DFT results

We ran DFT (r2SCAN) on CSi5 (P3m1) and found that its average DOS within approximately ±0.2 eV of the Fermi level is 0.067 states/eV per atom.

When a nanosheet of SnSe2 (under an in-plane biaxial strain of +1.5%) is calculated with PW91, the calculated E_gap is 0.84 eV.

We ran DFT-PBE on ScGaInAlO6 (Cm, No. 8) ([010] axis strained uniaxially by +1.6%) and found that its electron effective mass is 0.34 m0.

When HgGeSb2 (R3m) (+1.6% uniaxial strain along [0001], other dimensions held) is calculated with DFT-PBEsol, the average DOS within approximately ±0.2 eV of the Fermi level is 0.335 states/eV per atom, the strain energy is 1.731 meV/atom and the σ (uniaxial, tension positive) is 1.101 GPa.

When rutile HfO2 (P42/mnm) is calculated with GW (G0W0@PBE), the calculated lowest direct band-gap energy E_dir is 5.575 eV. When HfO2 (monoclinic, P21/c) is measured, the smallest direct gap is 5.61 eV (powder, 300 K, diffuse reflectance).

When YPt5 (P6/mmm, No. 191) is calculated with DFT (LDA), the formation energy is -0.67 eV atom⁻¹.

When rock-salt HfN (Fm-3m) is calculated with DFT (LDA), the volume is 11.1 A^3/atom. Measurements on HfN (Fm-3m) find a volume of 11.53 Å³/atom (diffraction).

When Mn2SSe (C222, No. 21) (shear strain of +3.38% between the [001] and [100] directions) is calculated with DFT-PBE, the mean NN distance is 2.409 Å, the shortest Mn–neighbor distance in the first coordination shell is 2.377 Å and the maximum first-shell bond length around manganese is 2.511 Å.

We ran r2SCAN+D4 on AuIn5Se8 (F-43m, No. 216) and found that its average DOS within approximately ±0.4 eV of the Fermi level is 0.245 states/eV per atom.

We ran revPBE on CsSnI2Br (P4/mmm, No. 123) ((001)-plane biaxial strain: +2.4%) and found that its volume is 51.2 A^3/atom.

When InCuF2Cl2 (P4mm, No. 99) (using the LuCuF2Cl2 cell parameters) is calculated with r2SCAN+rVV10, the calculated E_gap is 0.00 eV.

We ran HSE06@PBE on a nanosheet of Mo2Te3S (remark: doubtful) and found that its E_vac − E_VBM is 4.83 eV.